{"compound": "Ga6TeSe2S3", "system": "isolated sheet, +0.8% uniaxial strain along a shortest lattice vector", "method": "DFT-r2SCAN", "elastic strain energy [meV atom⁻¹]": 0.408, "in-plane uniaxial stress (+ tensile, − compressive) [N/m]": 0.588}
{"compound": "Mo4SeTe7", "space_group": "No. 6", "method": "DFT (LDA)", "remark": "doubtful: it includes the strain energy of another functional's geometry", "ΔHf [eV atom⁻¹]": -0.29}
{"compound": "MgMnSe2", "space_group": "I41/amd", "method": "DFT-PBEsol", "largest single-site spin moment (m_max) [μB]": 4.381}
{"compound": "MgZnO2", "space_group": "R3m", "system": "+2.4% uniaxial strain along [11-20]", "method": "DFT-PBE", "mean strain normal to the load axis [%]": -0.843}
{"compound": "Zn2SrBaO2S2", "space_group": "No. 38", "method": "DFT-HSE06", "computed smallest direct gap [eV]": 3.791}
{"compound": "Li2TaNbO6", "space_group": "R-3", "method": "DFT-PBE", "harmonic average of the effective mass of holes over crystal directions [mₑ]": 1.850}
{"compound": "ScCu2AlO4", "space_group": "C2/m", "system": "+6.75% shear strain between [010] and [100]", "method": "DFT-PBEsol", "mean distance to the closest neighbouring atom [Å]": 1.884, "shortest Cu nearest-neighbour distance [Å]": 1.848, "longest Cu bond length in the first coordination shell [Å]": 1.849}
{"compound": "Li3MnB2O6", "space_group": "P21/c", "method": "DFT-r2SCAN", "magnetization M [μB/atom]": 0.00}
{"compound": "CuPt-ordered GaInP2", "system": "at 4.5 GPa", "method": "PET-OMat-S+D3(BJ) (machine-learned potential)", "V/N [Å³ per atom]": 21.6}
{"compound": "PtCu4Fe5", "space_group": "No. 123", "method": "PET-OMat-S (machine-learned potential)", "ΔHf [eV atom⁻¹]": 0.09}
{"compound": "PtVSSe3", "space_group": "No. 156", "system": "-1.6% biaxial strain in the (0001) plane", "method": "DFT (LDA)", "average DOS within approximately ±0.2 eV of the Fermi level [states/eV per atom]": 0.406, "spin polarisation in the vicinity of the Fermi level [%]": 50.51, "largest single-site spin moment (m_max) [μB]": 1.151}
{"compound": "ZnTe", "space_group": "F-43m", "system": "-1% biaxial strain in the (001) plane", "method": "LAK", "V/N [Å³ per atom]": 29.9, "experimental value": "unstrained ZnTe (F-43m): volume = 28.22 Å³/atom (diffraction)"}
{"compound": "AlLaO3", "space_group": "No. 140", "method": "PBE0@PBE", "computed bandgap energy [eV]": 5.95, "experimental value": "AlLaO3 (perovskite, R-3c): band gap = 5.6 eV"}
{"compound": "hexagonal GaP", "system": "-1.2% uniaxial strain along [11-20]", "method": "DFT-PBE", "remark": "doubtful", "low-frequency dielectric constant": 12.4, "experimental value": "unstrained GaP (zincblende, F-43m): static permittivity = 11.1 (300 K)"}
{"compound": "MoWS2Se2", "space_group": "No. 6", "method": "SevenNet-l3i5+D3(BJ) (machine-learned potential)", "remark": "without LO-TO splitting", "highest phonon wavenumber at q = 0 (without LO–TO splitting) [cm^-1]": 411}
{"compound": "Zr5S7Se3", "space_group": "P3m1", "method": "optB88-vdW", "remark": "doubtful: it includes the strain energy of another functional's geometry", "ΔHf [eV atom⁻¹]": -1.80}
{"compound": "PTaF8", "space_group": "No. 65", "method": "PET-MAD-S 1.6+D3(BJ) (machine-learned potential)", "V/N [Å³ per atom]": 14.6}
{"compound": "SiGe", "space_group": "R-3m", "system": "+3% uniaxial strain along [11-20]", "method": "DFT-PBEsol", "remark": "without LO-TO splitting", "highest phonon wavenumber at q = 0 (without LO–TO splitting) [cm^-1]": 472, "experimental value": "Si0.5Ge0.5 (diamond-type random alloy, Fd-3m): highest zone-centre phonon = 490 cm⁻¹ (film, 300 K, Raman scattering)"}
{"compound": "wurtzite AlN", "space_group": "No. 186", "system": "+3.6% biaxial strain in the (0001) plane", "method": "rev-vdW-DF2", "V/N [Å³ per atom]": 11.1, "experimental value": "unstrained AlN (P63mc): volume = 10.43 Å³/atom (diffraction)"}
{"compound": "GeBi2SeTe3", "space_group": "Imm2", "method": "PET-OMat-S (machine-learned potential)", "ΔHf [eV atom⁻¹]": -0.11}
{"compound": "cinnabar (HgS)", "space_group": "P3221", "system": "-1.5% biaxial strain in the (10-10) plane", "method": "PET-MAD-S 1.6+D3(BJ) (machine-learned potential)", "V/N [Å³ per atom]": 23.6, "experimental value": "unstrained HgS (P3221): volume = 23.55 Å³/atom (diffraction)"}
{"compound": "Mn3AgZn4", "space_group": "Cmmm", "system": "on the lattice of Mn3CuZn4", "method": "DFT-PBEsol", "computed bandgap energy [eV]": 0.00}
{"compound": "TeMoO6", "space_group": "P4/mbm", "system": "at 15 GPa", "method": "DFT-r2SCAN", "unit cell dimension a [Å]": 5.044, "lattice parameter c [Å]": 7.417, "density ρ [g/cc]": 5.624, "mean distance to the closest neighbouring atom [Å]": 1.861, "shortest Te nearest-neighbour distance [Å]": 1.854, "longest Te bond length in the first coordination shell [Å]": 1.866}
{"compound": "Au2HgSnTe4", "space_group": "I-42m", "system": "at 1 GPa", "method": "DFT-PBE", "average DOS within approximately ±0.2 eV of the Fermi level [states/eV per atom]": 0.139}
{"compound": "Re2S3Se", "system": "isolated sheet, on the lattice of W2S3Se", "method": "rSCAN", "remark": "doubtful", "E_vac − EF [eV]": 5.08}
{"compound": "In2GaAlSb4", "space_group": "P3m1", "method": "MS2", "remark": "doubtful", "average DOS within approximately ±0.2 eV of the Fermi level [states/eV per atom]": 0.020}
{"compound": "CdK4P2", "space_group": "No. 166", "method": "DFT-PBEsol", "harmonic average of the effective mass of holes over crystal directions [mₑ]": 2.226}
{"compound": "Fe2CaS4", "space_group": "No. 141", "method": "DFT-PBE", "largest single-site spin moment (m_max) [μB]": 1.256}
{"compound": "pyrite-type MgTe2", "system": "+3% biaxial strain in the (111) plane", "method": "DFT-PBEsol", "remark": "doubtful", "ε∞ (isotropic average)": 10.86, "n_avg (long-wavelength limit, mean over directions)": 3.296}
{"compound": "ZnPbO2", "space_group": "No. 51", "method": "DFT (LDA)", "ΔHf [eV atom⁻¹]": -1.20}
{"compound": "Ti2ZrHfGe4Si4", "space_group": "No. 5", "method": "DFT-PBE", "average DOS within approximately ±0.4 eV of the Fermi level [states/eV per atom]": 0.341}
{"compound": "SnSiC2", "space_group": "No. 156", "system": "-1.5% biaxial strain in the (0001) plane", "method": "DFT-PBEsol", "unit cell dimension a [Å]": 3.265, "lattice parameter c [Å]": 5.510, "density ρ [g/cc]": 5.577, "mean distance to the closest neighbouring atom [Å]": 1.941, "shortest Sn nearest-neighbour distance [Å]": 2.081, "longest Sn bond length in the first coordination shell [Å]": 2.192}